Calculated properties

Within Boltzmann equation in PET-MAD, on a structure that the potential relaxed and DFT didn't, ordered Cd0.5Zn0.5Se [P-4m2, No. 115] (temperature: 300, grain: 50) is found to have an average κL at room temperature (MLIP, BTE) of 7.67 W/(m·K), a phonon thermal conductivity in the direction of highest conductivity at room temperature from Boltzmann transport calculations with an ML potential of 8.02 W/(m·K), a κL along the lowest-κ direction at room temperature (MLIP, BTE) of 6.96 W/(m·K), a κL,max/κL,min at room temperature (MLIP, BTE) of 1.15, a MLIP-BTE average κ_lat at room temperature with no isotope scattering of 7.84 W/(m·K) and a MLIP-BTE average phonon linewidth normalized by frequency at room temperature of 1.72 %.
Within HSE06, cubic boron phosphide is found to have a formation enthalpy of -0.49 eV/atom. As measured, BP (F-43m) has a formation enthalpy of -29 kcal/mol (cubic, 295 K, from violet phosphorus).
Within r²SCAN, Pd4Pt2B [Fddd] is found to have a computed band gap of 0.00 eV.
cubic gallium nitride (temperature: 300, grain: 20) was studied in Boltzmann equation in PBEsol, where its mean κL at room temperature (BTE, PBEsol) equals 215.56 W/(m·K), its lowest directional κL at room temperature from the PBEsol phonon Boltzmann transport equation equals 215.56 W/(m·K), its max/min anisotropy ratio of κ_lat at room temperature from Boltzmann transport calculations using the PBEsol functional equals 1.00, its phonon ⟨Γ/ω⟩ at room temperature (PBEsol, BTE) equals 0.16 %, its interband tunnelling share of κ_lat at room temperature (Boltzmann equation, PBEsol functional) equals 0.56 % and its κl,avg (300 K, grain size 20 nm, BTE/PBEsol) equals 21.77 W/(m·K). Measurements on GaN (phase not stated) find a thermal conductivity of 2.1 W/(cm K) (298 K, high-quality single crystal).
Within r²SCAN, Zn2CdSb3 [Pnnm, No. 58] is found to have a volume of 27.4 A^3/atom.
Within r²SCAN, WC-type VN [P-6m2] is found to have a net spin moment of 0.00 μB/atom.
the Pb4CaSe5 (112) surface [I4/mmm, No. 139] was studied in r²SCAN+rVV10, where its surface energy equals 0.43 J/m².
Within r²SCAN, Co2CaBa4N4 [P2_1/c, No. 14] is found to have a computed band gap of 0.31 eV.
Within HSE06, AlBe2PN4 [I-4, No. 82] is found to have a computed lowest direct bandgap of 5.01 eV and a crystal density of 3.28 g/cc.
Within r²SCAN, Ni3N [P6322] is found to have a computed band gap of 0.00 eV.
Within r²SCAN, tau-Co21Ta2B6 is found to have a formation enthalpy of -0.20 eV/atom.
AlSbSe3 [Cmc2_1, No. 36] was studied in r²SCAN+rVV10, where its net spin moment equals 0.00 μB/atom.
Within r²SCAN, the GaLuCs2O4 (011) surface [P1, No. 1] is found to have a surface energy of 0.71 J/m².
NiPd2Sn4 [R-3m] was studied in the Boltzmann equation for a metal (on r²SCAN's electron-phonon coupling, with PBEsol's spin-orbit correction), where its electron mean free path λ at room temperature (r2SCAN, with any SOC correction) equals 12.4 nm, its phonon contribution to the electrical resistivity at room temperature at the r2SCAN level, with any spin-orbit coupling (SOC) correction included equals 9.93 uOhm cm, its line resistivity at 8 nm linewidth and 300 K (square cross-section, r2SCAN with any spin-orbit coupling correction) equals 18.5 uOhm cm, its Drude relaxation time at room temperature (r2SCAN, with any spin-orbit correction) equals 12.4 fs, its resistivity anisotropy ρ_max/ρ_min equals 2.64 and its electrical resistivity due to phonon scattering at room temperature along the least resistive direction equals 7.87 uOhm cm.
BeSiP2 [P-4m2] was studied in r²SCAN, where its volume equals 16.6 A^3/atom.
The (10-10) surface of Be5O2N2 [P63/mmc] was studied in r²SCAN, where its surface energy equals 1.47 J/m².
Pd5Cu2In2 [Cmmm] was studied in r²SCAN, where its G equals 56.2 GPa and its modulus of elasticity equals 151 GPa.
ordered GeSe0.5S0.5 [R3m, No. 160] was studied in HSE06, where its computed lowest direct bandgap equals 0.73 eV. In experiments on GeSe0.5S0.5 (alloy, Pnma), the smallest direct gap is 1.38 eV (polarised absorption and photoreflectance).
The (0001) surface of alpha-Zr [P63/mmc] was studied in r²SCAN+D4, where its surface energy equals 1.83 J/m². In experiments on Zr (α (hcp), P63/mmc), the mean surface energy is 1.9 J/m².
the Bi4InY3 (310) surface [Pm-3m, No. 221] was studied in r²SCAN, where its surface energy equals 0.59 J/m².
The (010) surface of CuC2N3 [Cmcm] was studied in r²SCAN+rVV10, where its surface energy equals 0.21 J/m².
tetragonal YOCl [P4/nmm] was studied in r²SCAN, where its volume equals 16.9 A^3/atom. As measured, it has a volume of 16.75 Å³/atom (diffraction).
Sr2PbTiO6 [P21/c] was studied in r²SCAN, where its formation enthalpy equals -2.66 eV/atom.
Pb2PtZr5 [I4/mcm, No. 140] was studied in r²SCAN, where its net spin moment equals 0.00 μB/atom.